Calculated properties

Q: What does HSE06@PBE give for a (100)-oriented BiYO2Te surface (I4mm, no. 107) (d_slab = 7.8 Å)?
A: The computed minimum direct band gap is 1.955 eV.

Task: estimate the HSE06@PBE result for a (11-20) film of GaAl2Sb3 (around 9 Å thick, {110} surface in the parent cubic setting, substitutional Bi on the outermost Sb sites).
Answer: computed minimum direct band gap 1.528 eV

Q: What does revPBE+D3(BJ) give for MgCd2ZnTe4 (Cm, no. 8)?
A: The computed minimum direct band gap is 1.089 eV.

Q: What does HSE06 give for a (110)-oriented chalcopyrite copper indium selenide surface (I-42d, no. 122) (d_slab = 8.2 Å)?
A: The computed minimum direct band gap is 1.586 eV.
When bulk CuInSe2 (chalcopyrite, I-42d) is measured, the band gap is 1.05 eV.

Task: estimate the HSE03 result for geikielite (magnesium metatitanate) (R-3, no. 148).
Answer: computed minimum direct band gap 5.053 eV
In the lab, it shows a band gap of 3.7 eV (298 K).

Task: estimate the PBE+D3 result for α-PbO2-type germanium oxide (Pbcn, no. 60).
Answer: computed minimum direct band gap 1.464 eV
As measured, GeO2 (rutile, P42/mnm) has a band gap of 4.68 eV (10 K, optical absorption).

Q: What does PBE give for a (100)-oriented AuPS4 surface (I-4, no. 82) (d_slab = 9.8 Å)?
A: The computed minimum direct band gap is 0.929 eV.

Q: What does HSE06@PBE give for the (001) surface of CsI3 (Pnma) (10.1 Å film)?
A: The computed minimum direct band gap is 2.775 eV.
As measured, bulk CsI3 (Pnma) has a band gap of 1.79 eV (single crystal).

Task: estimate the HSE06@PBE result for Mg2CdZnO4 (P3m1, no. 156).
Answer: computed minimum direct band gap 2.129 eV

Task: estimate the HSE06 result for a (10-10)-oriented CdZnS2 surface (P63mc, no. 186) (d_slab = 3.5 Å).
Answer: computed minimum direct band gap 3.136 eV

Q: What does LDA give for a sheet of α-HgI2 (P42/nmc) (5 layers)?
A: The computed minimum direct band gap is 1.143 eV.
Experiment gives bulk HgI2 (P42/nmc) a band gap of 2.13 eV.

Task: estimate the WC result for a (11-20)-oriented In3Al2P3As2 surface (R3m, no. 160) (d_slab = 6.2 Å).
Answer: computed minimum direct band gap 0.644 eV

Task: estimate the PBE+D3(BJ) result for InAl2Sb3 (Imm2, no. 44).
Answer: computed minimum direct band gap 0.805 eV

Q: What does PBE+D3 give for Ga4AlP5 (I-4)?
A: The computed minimum direct band gap is 2.087 eV.

Q: What does HSE06@PBE give for Bi3SbTe6 (Cm)?
A: The computed minimum direct band gap is 0.433 eV.

Task: estimate the PBE0@PBE result for β-TaNO (P21/c, no. 14).
Answer: computed minimum direct band gap 4.176 eV
When TaNO (P21/c) is measured, the smallest direct gap is 2.67 eV (powder, optical).